Calculated properties

Crystal & Space group & System & experiment & Method & Result \\
\hline
MgGeO3 & C2/m & - & MgGeO3 (C2/c): volume 10.88 Å³/atom (293 K, diffraction) & DFT (PBEsol) & atomic volume 10.9 Å³/atom \\
ZrAuZn4 & P6/mmm & (11-20) in-plane biaxial strain of +0.8% & - & mBEEF & DOS within ~0.2 eV of E_F 0.389 states/eV per atom \\
Zr4Cu3PdAl4 & P2/m & - & - & DFT (PBEsol) & calculated band gap 0.00 eV \\
CsRbSn2O3 & C2 & - & - & r2SCAN meta-GGA & lowest zone-centre optic mode frequency (negative when imaginary) 61.48 1/cm; mean electronic dielectric constant ε_∞ 4.180; directionally averaged long-wavelength refractive index 2.044 \\